First-principles data

BaSi2 (R3m) by DFT (r2SCAN) → V/N 26 Å³ per atom [experiment: BaSi2 (P-3m1): volume = 25.20 Å³/atom (diffraction)]
K2Li3Sb (potassium lithium antimonide) (P-3m1) by DFT (r2SCAN) → total magnetic moment per atom 0.1 Bohr magnetons per atom
Ba2Ge2TeO9 (I222) by DFT (r2SCAN) → total magnetic moment per atom 0.0 Bohr magnetons per atom
LuGaTe2 (lutetium gallium telluride) (Fd-3m) by a learned potential, at 300 K with vibrations, on a structure that the potential relaxed and DFT didn't → MLIP atomic volume at 300 K with phonon contributions 30.13 Å³ per atom